First-principles data

revM06 gives Mg₂CdZnSe₄ (space group I4̄2m, #121) a volume of 25.8 Å³/atom. TASK predicts that K2NiF4-type Ca2GeO4 (space group I4/mmm) (-0.75% biaxial strain in the (001) plane) has a hole mass (harmonic mean over directions) of 1.360 m_e. Measurements on unstrained BaCu2O2 (I41/amd) find a volume of 16.48 Å³/atom (diffraction). optB88-vdW gives BaCu₂O₂ (space group I4₁/amd, #141) (+2% uniaxial strain along [001]) a volume of 16.7 Å³/atom. r²SCAN+D3(BJ) predicts that C₁₆H₁₀ZnN₄O₂ (space group P1̄, #2) (remark: doubtful: it relaxed to a cell whose proportions differ from the given one's by over 8%; without LO-TO splitting) has a top optical phonon of 3208 cm-1. WC predicts that K₂SeCl₂Br₄ (space group I4/m, #87) (remark: doubtful: it includes the strain energy of another functional's geometry) has an energy of formation of -1.14 eV/atom. r²SCAN+rVV10 predicts that YGaAl₂N₄ (space group C2/m, #12) has a mean electron mass of 0.47 m_e. Experimentally, unstrained Al0.25Ga0.25In0.5P (alloy, F-43m) has a band gap of 2.25 eV (disordered alloy, at direct-indirect crossover composition). PBE0 predicts that In₂GaAlP₄ (space group R3m, #160) (+1.6% biaxial strain in the (0001) plane) has a theoretical band gap of 2.25 eV. r2SCAN predicts that AgZnIn₂ (space group R3̄m, #166) (+2.4% biaxial strain in the (0001) plane, other dimensions held) has a mean distance to the nearest neighbour of 2.931 Å, a shortest distance from Ag to its first shell of neighbours of 2.954 Å and a longest distance from Ag to its first shell of neighbours of 3.366 Å. PBEsol predicts that Hf₃Fe₂Ni (space group I4/mmm, #139) (I4/mmm order with 67% unlike pairs) has a volume of 15.1 Å³/atom. Experimentally, unstrained InSe (P-6m2) has a band gap of 1.31 eV (4 K, near-band-edge photoluminescence peak). HSE12s predicts that epsilon-indium(II) selenide (+3.6% uniaxial strain along [11-20]) has a theoretical smallest direct gap of 0.984 eV. rev-vdW-DF2 gives AuSe2Br6 (space group P-1) a theoretical band gap of 0.00 eV. PET-OMat-S (machine-learned potential) gives Ti₃Ir₂Cu₂Al (space group Pmm2, #25) an energy of formation of -0.41 eV/atom.